Ti<sub>3</sub>Fe<sub>4</sub>Ga intermetallic in P4/mmm, no. 123; PBEsol (remark: doubtful: two programs disagree under PBEsol); refractive index at 589 nm 4.704; extinction coefficient at 589 nm 3.924; extinction coefficient at 193 nm 2.390
MgTaIr2 in P4/mmm; PBEsol (remark: doubtful); refractive index at 589 nm 4.351; extinction coefficient at 589 nm 2.613; extinction coefficient at 193 nm 2.592
GeSnO<sub>3</sub> in Pm-3m, no. 221; PBEsol (remark: doubtful: two programs disagree under PBEsol); refractive index at 589 nm 3.102
Ti<sub>2</sub>Rh<sub>2</sub>ZnCu intermetallic in C2/m, no. 12; r²SCAN (remark: doubtful: two programs disagree under PBEsol); refractive index at 589 nm 3.567
nickel platinum silicide (NiPt<sub>3</sub>Si<sub>8</sub>) in Pm-3m, no. 221; r²SCAN (remark: doubtful); refractive index at 589 nm 3.525; extinction coefficient at 589 nm 1.540
V<sub>4</sub>Mo<sub>3</sub>Co intermetallic in P4/mmm, no. 123; r²SCAN (remark: doubtful: two programs disagree under PBEsol); refractive index at 589 nm 3.633; extinction coefficient at 589 nm 3.974; extinction coefficient at 193 nm 2.800
infinite-layer CaFeO<sub>2</sub> in P4/mmm, no. 123; PBEsol; refractive index at 589 nm 0.842; refractive index at 193 nm 1.953
palladium platinum germanide (PdPt<sub>3</sub>Ge<sub>8</sub>) in Pm-3m, no. 221, using the PdPt<sub>3</sub>Sn<sub>8</sub> cell parameters; r²SCAN (remark: doubtful); refractive index at 589 nm 1.872; refractive index at 193 nm 1.141
TiPt<sub>3</sub> intermetallic in Pmmn, no. 59; r²SCAN (remark: doubtful: two programs disagree under PBEsol); refractive index at 589 nm 4.921; refractive index at 193 nm 1.151
lanthanum iridium rhodium germanide (La<sub>2</sub>Ir<sub>3</sub>RhGe<sub>4</sub>) in P-4m2, no. 115, under 20 GPa; PBEsol (remark: doubtful); refractive index at 589 nm 2.990
PdO<sub>2</sub>F<sub>5</sub> in P1, no. 1, under 0.5 GPa; rev-vdW-DF2 (remark: doubtful); refractive index at 589 nm 1.641; extinction coefficient at 589 nm 1.575
TiNi3 in Fm-3m; PBEsol (remark: doubtful: two programs disagree under PBEsol); refractive index at 589 nm 4.036; extinction coefficient at 589 nm 3.150; extinction coefficient at 193 nm 1.746
Pb6S2SeTe3 in C2/m, +1.5% biaxial strain in the (001) plane; PBEsol (remark: doubtful); refractive index at 589 nm 6.090
Hf<sub>2</sub>V<sub>3</sub>Fe intermetallic in R-3m, no. 166; PBEsol (remark: doubtful: two programs disagree under PBEsol); refractive index at 589 nm 2.824; extinction coefficient at 589 nm 4.044; extinction coefficient at 193 nm 2.087
copper tin antimonide (Cu<sub>3</sub>Sn<sub>2</sub>Sb) in P4/mmm, no. 123; r²SCAN (remark: doubtful); refractive index at 589 nm 1.618
strontium iron zinc oxide (Sr<sub>2</sub>FeZnO<sub>6</sub>) in Fm-3m, no. 225; PBEsol (remark: doubtful: two programs disagree under PBEsol); refractive index at 589 nm 2.873
magnesium tin telluride (MgSnTe<sub>2</sub>) in P4/nmm, no. 129; WC (remark: doubtful); refractive index at 589 nm 4.053
B2 TiRu, [110], [001] shear strain component = +6.75%; PBEsol (remark: doubtful: two programs disagree under PBEsol); refractive index at 589 nm 4.987; extinction coefficient at 193 nm 2.647
Pd<sub>4</sub>Au<sub>5</sub> intermetallic in C2/m, no. 12; SCAN (remark: doubtful); refractive index at 589 nm 2.231; extinction coefficient at 589 nm 3.691
AlB2-type TiB2 in P6/mmm; r²SCAN (remark: doubtful); refractive index at 589 nm 3.362
MoTe2 in P-6m2, at 2 GPa; rev-vdW-DF2 (remark: doubtful); refractive index at 589 nm 4.275 [experimental value: MoTe2 (2H, P63/mmc) at ambient pressure: refractive index = 4.84 (at 1550 nm, in the basal plane, spectroscopic ellipsometry)]
TiAu<sub>3</sub> intermetallic in Pmmn, no. 59; r²SCAN (remark: doubtful: two programs disagree under PBEsol); refractive index at 589 nm 3.147; extinction coefficient at 589 nm 2.478; refractive index at 193 nm 1.121; extinction coefficient at 193 nm 2.040
aluminum bismuth selenide (AlBiSe) in Pnma, no. 62; mBEEF (remark: doubtful); refractive index at 589 nm 3.685; extinction coefficient at 589 nm 0.407
TiSe5 in Cmcm, -1.2% biaxial strain in the (010) plane; r2SCAN+D3(BJ); refractive index at 589 nm 2.530; refractive index at 193 nm 1.044; extinction coefficient at 193 nm 1.544
Rb<sub>2</sub>SnSeTe in P2<sub>1</sub>/m, no. 11; r²SCAN; refractive index at 589 nm 2.303; extinction coefficient at 589 nm 1.261; refractive index at 193 nm 1.284; extinction coefficient at 193 nm 1.223
GePb<sub>5</sub>C<sub>5</sub>Sn in Pmm2, no. 25; r2SCAN+rVV10 (remark: doubtful); refractive index at 589 nm 3.308
InMn<sub>2</sub>Rh<sub>3</sub> intermetallic in P4/mmm, no. 123; MS1 (remark: doubtful); refractive index at 589 nm 2.653
γ-germanium telluride in Pnma, no. 62, under 4 GPa; LAK (remark: doubtful); refractive index at 589 nm 3.078; extinction coefficient at 589 nm 6.518 [experimental value: GeTe (R3m) at ambient pressure: refractive index = 6]
Sr2SnPtO6 in Fm-3m; PBEsol (remark: doubtful: two programs disagree under PBEsol); refractive index at 589 nm 2.447
L10 NbIr, uniaxially strained by +2% along [001]; r²SCAN (remark: doubtful: two programs disagree under PBEsol); refractive index at 589 nm 4.431; extinction coefficient at 589 nm 3.264
Hf2Co2Zn in Immm; PBEsol (remark: doubtful: two programs disagree under PBEsol); refractive index at 589 nm 3.107; extinction coefficient at 589 nm 3.329; extinction coefficient at 193 nm 2.071
ZrTaNb intermetallic in P3m1, no. 156, (0001) in-plane biaxial strain of -3.6%; PBEsol (remark: doubtful: two programs disagree under PBEsol); refractive index at 589 nm 2.467